ordered Mg$_{0.25}$Cd$_{0.25}$Zn$_{0.5}$Se$_{0.5}$S$_{0.5}$ (C2) by MACE-MPA-0+D3(BJ) (machine-learned potential) => mean atomic volume 23.2 A^3/atom
chromium dinitride (CrN$_2$) (P$\bar{6}$m2) by PBEsol => mean atomic volume 7.7 A^3/atom
CaCu (Pm$\bar{3}$m) by AM05 => mean atomic volume 21.7 A^3/atom
hexagonal molybdenum disilicide, -2.4% biaxial strain in the (10-10) plane by r²SCAN => mean atomic volume 12.8 A^3/atom; vs experimental value: unstrained MoSi2 (I4/mmm): volume 13.42 Å³/atom (diffraction)
Sc$_3$SeS$_2$ (Cmcm) by HSE06 => mean atomic volume 18.7 A^3/atom
CuNiSb (F$\bar{4}$3m) by MACE-MPA-0 (machine-learned potential) => mean atomic volume 16.6 A^3/atom
Li$_2$Ca$_4$PNSe$_2$ (I4/mmm) by MACE-MPA-0 (machine-learned potential) => mean atomic volume 21.7 A^3/atom
marcasite-type nickel diantimonide by mBEEF => mean atomic volume 20.4 A^3/atom; vs experimental value: volume 19.00 Å³/atom (diffraction)
Mn$_6$N (P$\bar{3}$1m), +1.6% biaxial strain in the (0001) plane by r²SCAN+rVV10 => mean atomic volume 9.9 A^3/atom
Ti$_2$MnIr$_2$CuGa$_2$ (P$\bar{4}$m2) by HISS => mean atomic volume 13.5 A^3/atom
AuIn$_2$Sn$_2$Sb (R$\bar{3}$m) by optPBE-vdW => mean atomic volume 27.4 A^3/atom
YAlO3 (Pmc21) by PET-OMat-S (machine-learned potential) => mean atomic volume 11.3 A^3/atom; vs experimental value: YAlO3 (P63/mmc): volume 12.34 Å³/atom (diffraction)
CdHg$_2$S$_2$Se (R3m) by Stillinger-Weber (force field) => mean atomic volume 25.9 A^3/atom
Ti$_2$CuGe (P4/mmm) by PBEsol => mean atomic volume 14.3 A^3/atom
ordered Sc$_{0.5}$Al$_{0.5}$N (R$\bar{3}$m), at 16 GPa by PBEsol => mean atomic volume 9.2 A^3/atom
Ba2ZrPbO6 (I4/m) by LDA => mean atomic volume 14.7 A^3/atom
Zr2N2S (P-3m1) by PBEsol (remark: doubtful: two programs disagree under PBEsol) => mean atomic volume 14.3 A^3/atom; vs experimental value: volume 14.43 Å³/atom (diffraction)
orthorhombic SrPbO3 (Pnma) by LDA => mean atomic volume 14.6 A^3/atom; vs experimental value: volume 14.54 Å³/atom (diffraction)
ordered Ga$_{0.5}$Al$_{0.5}$As$_{0.25}$Sb$_{0.75}$ (R3m) by PBEsol => mean atomic volume 27.4 A^3/atom
MnS (Cmc21) by SevenNet-0 (machine-learned potential) (remark: doubtful) => mean atomic volume 22.6 A^3/atom; vs experimental value: MnS (F-43m): volume 21.95 Å³/atom (diffraction)
InTiGa$_2$ (P4/mmm) by MS-B86bl => mean atomic volume 17.5 A^3/atom
RuAl (R-3m) by AM05 => mean atomic volume 13.2 A^3/atom; vs experimental value: RuAl (Pm-3m): volume 13.39 Å³/atom (diffraction)
TlCaRhI6 (P312) by revPBE0 => mean atomic volume 44.4 A^3/atom
MgSnBr$_6$ (R$\bar{3}$), +3% biaxial strain in the (0001) plane by PBEsol => mean atomic volume 29.2 A^3/atom